- monoclinic InCo5S8 (No. 12): MACE-MPA-0 (machine-learned potential) volume 15.7 Å³ per atom
- Ga2Al2P3Sb (Cm): MACE-MPA-0+D3(BJ) (machine-learned potential) energy of formation -0.37 eV per atom
- CuPt-ordered In0.5Ga0.5P, R3m chemical order, 50% hetero-pairs: DFT (r2SCAN) energy relative to the R3m order with 25% unlike pairs 1.059 meV/atom
- tetragonal ordered Mo0.5W0.5Ir2Al (No. 123): PET-OMat-S (machine-learned potential) bulk modulus 266 GPa
- Fe2Ga3 (P-3m1): MACE-MPA-0 (machine-learned potential) volume 14.6 Å³ per atom
- Ti3Co3IrAl (C2221): DFT (LDA) density of states within about 0.4 eV of the Fermi level 1.029 states/eV per atom
- Ti2NbMo3 (R-3m): PET-MAD-S 1.6 (machine-learned potential) bulk modulus 181 GPa
- FeRhNi2 (P4/mmm): PET-OMat-S (machine-learned potential) lowest optical phonon at the zone centre (negative if imaginary) 161.8 cm⁻¹
- Cr4SbP7 (P1), at 10 GPa: MACE-MPA-0 (machine-learned potential) volume 12.9 Å³ per atom
- tetragonal Ba2CuFeO3S (No. 129), -2.4% equibiaxial strain in (100): MACE-MPA-0 (machine-learned potential) volume 16.5 Å³ per atom
- orthorhombic WTa (No. 67): PET-OMAD-S (machine-learned potential) volume 16.6 Å³ per atom
- tetragonal In3Al2B2N7 (No. 107): DFT (r2SCAN) density of states within about 0.4 eV of the Fermi level 0.134 states/eV per atom
- monoclinic K2Ti4O9 (No. 12), uniaxial [010] strain of +1.2%: hybrid DFT (HSE06) computed smallest direct gap 4.953 eV, energy relative to the unstrained cell 1.090 meV/atom, uniaxial stress, positive in tension 2.176 GPa [lab value: unstrained K2Ti4O9 (C2/m): band gap = 3.54 eV (optical absorption edge)]
- Mg2Hg2SSe3 (P3m1): DFT-PBEsol shear modulus (Hill average) 14.17 GPa, Young's modulus (Hill average) 38.91 GPa, elastic constant C11 72.56 GPa, elastic constant C12 44.99 GPa, elastic constant C13 36.82 GPa
- MnCo2Pt9 (P4/mmm): PET-OMat-S (machine-learned potential) energy of formation -0.16 eV per atom
- monoclinic AgSi2Bi2As (No. 9): DFT (r2SCAN) lattice constant a 7.333 Å, lattice constant b 13.14 Å, lattice constant c 7.373 Å, density 6.487 g/cm³, mean distance to the nearest neighbour 2.532 Å, β of the conventional cell 108.7 °
- Se (C2221): r2SCAN+D3(BJ) (remark: doubtful: it relaxed to a cell whose proportions differ from the given one's by over 8%) volume 28.9 Å³ per atom [lab value: Se (P21/c): volume = 28.47 Å³/atom (173 K, diffraction)]
- orthorhombic In4GaB2As7 (No. 44): MACE-MPA-0 (machine-learned potential) lowest optical phonon at the zone centre (negative if imaginary) 37.61 cm⁻¹
- CoPd3Ni3 (R3m): SevenNet-0 (machine-learned potential) energy of formation 0.08 eV per atom
- rhombohedral PbOsF6 (No. 148): DFT-PBEsol energy of formation -1.87 eV per atom
- monoclinic Ba4Cu2S5O (No. 12): DFT (r2SCAN) mean electron mass 0.34 electron masses
- orthorhombic SrCuO2, uniaxial ε_[010] = +2%, ε_⊥ = 0: DFT-PBEsol density of states within about 0.2 eV of the Fermi level 0.724 states/eV per atom, spin polarisation near the Fermi level -2.34 %, largest spin moment on one atom 0.151 μB
- tetragonal Ba2WCuO6 (No. 139), +1% equibiaxial strain in (001): BEEF-vdW density of states within about 0.2 eV of the Fermi level 0.145 states/eV per atom, spin polarisation near the Fermi level -54.37 %, largest spin moment on one atom 0.618 μB
- monoclinic As4Se2S3 (No. 15), uniaxial [100] strain of -1.2%: rev-vdW-DF2 (remark: doubtful) extinction coefficient at 589 nm 1.629
- FeCo2Pb (Fm-3m): BEEF-vdW (remark: without LO-TO splitting) top optical phonon 189 cm⁻¹
- Hf3Ti3GeSi2 (P-62m): hybrid DFT (HSE06) computed band gap 0.00 eV
- orthorhombic Ti3NbMn4 (No. 69): SevenNet-0 (machine-learned potential) shear modulus (Hill average) 59.57 GPa, Young's modulus (Hill average) 163.8 GPa, Poisson's ratio (Hill average) 0.374, longitudinal speed of sound in a polycrystal 6.540 km/s, transverse speed of sound in a polycrystal 2.930 km/s, elastic Debye temperature 411.8 K
- orthorhombic Ag2CuPS4 (No. 40): MACE-MPA-0 (machine-learned potential) transverse speed of sound in a polycrystal 1.864 km/s, elastic Debye temperature 228.6 K
- monoclinic ordered BiSbSe1.5Te1.5 (No. 10): r2SCAN+D3(BJ) lattice constant a 7.250 Å, lattice constant b 4.209 Å, lattice constant c 10.36 Å, density 6.890 g/cm³, mean distance to the nearest neighbour 2.914 Å, β of the conventional cell 102.5 °
- tetragonal BeCu2I4 (No. 121): GFN1-xTB (tight binding) (remark: without LO-TO splitting) top optical phonon 527 cm⁻¹
- tetragonal Mn3Fe3Co2Ni2 (No. 99): PBEsol+DMFT largest lasting moment of a d shell in the paramagnet 1.681 μB, largest instantaneous moment of a d shell 2.517 μB, mass enhancement of the quasiparticles 2.648
- trigonal Hg6S5Se (No. 157): DFT-PBEsol volume 26.2 Å³ per atom